In6PSb3As2 (#5) was studied in PBE0, where its average volume per atom equals 31.0 A^3/atom. LaCo3Pd2 (#65) (uniaxial strain ε = -3% along [010]) was studied in HSE06 hybrid DFT (remark: doubtful: the cells may be in different spin or electronic states, so their differences needn't come from the stated change), where its average volume per atom equals 17.0 A^3/atom. YSc2InN4 (#123) was studied in r2SCAN meta-GGA, where its average volume per atom equals 12.7 A^3/atom. When TaNO (P21/c) is measured, the volume is 10.76 Å³/atom (diffraction). Within DFT (PBEsol), TaNO (I41md) is found to have an average volume per atom of 13.0 A^3/atom.